When HfWO5 in Amm2 is calculated with r2SCAN (remark: without LO-TO splitting), the top optical phonon is 928 cm-1.

When PrAgO in P4/nmm is calculated with PBEsol, the density is 7.728 g/cm³, the mean distance to the nearest neighbour is 2.498 Å, the lattice constant a is 3.904 Å, the lattice constant c is 7.466 Å and the mean distance from the Pr site to its 4 nearest neighbours is 2.277 Å.

Measurements on TiIrGe (Pnma) find a band gap of 0 eV (a metal, no gap). When TiIrGe in P6₃/mmc is calculated with SCAN+rVV10, the computed band gap is 0.00 eV.

When ordered CdS₀.₂₅Se₀.₅Te₀.₂₅ in P3m1 is calculated with PET-OMat-S (machine-learned potential), the volume is 30.5 Å³/atom.

We ran r2SCANh on GdGaO3 in R-3c and found that its largest spin moment on one atom is 6.785 μB.

We ran PBEsol on Ta3ZrW2 in P4/mmm (+1% uniaxial strain along [001]) and found that its volume is 17.6 Å³/atom.

We ran r2SCAN on Ag2CdSnSe3S in Pm and found that its volume is 27.3 Å³/atom.

We ran PBEsol on ordered ZnGa₁.₅Al₀.₅O₄ in R-3m (-1.5% biaxial strain in the (0001) plane) and found that its static permittivity is 10.2.

Experimentally, HgTe (zinc blende, F-43m) has a highest zone-centre phonon of 116 cm⁻¹ (film, 1.5 K, resonant Raman scattering). We ran HSE06 on HgTe in P3221 (+1% biaxial strain in the (11-20) plane) (remark: without LO-TO splitting) and found that its top optical phonon is 184 cm-1.

When NaLiH₆PtO₆ in P3 is calculated with rVV10, the volume is 8.3 Å³/atom.

When RuIrGa2 in Fm-3m is calculated with PBEsol+DMFT, the largest lasting moment of a d shell in the paramagnet is 0.059 μB, the largest instantaneous moment of a d shell is 1.420 μB and the mass enhancement of the quasiparticles is 1.084.

When SeICl in P1 is calculated with TASK, the computed band gap is 1.51 eV.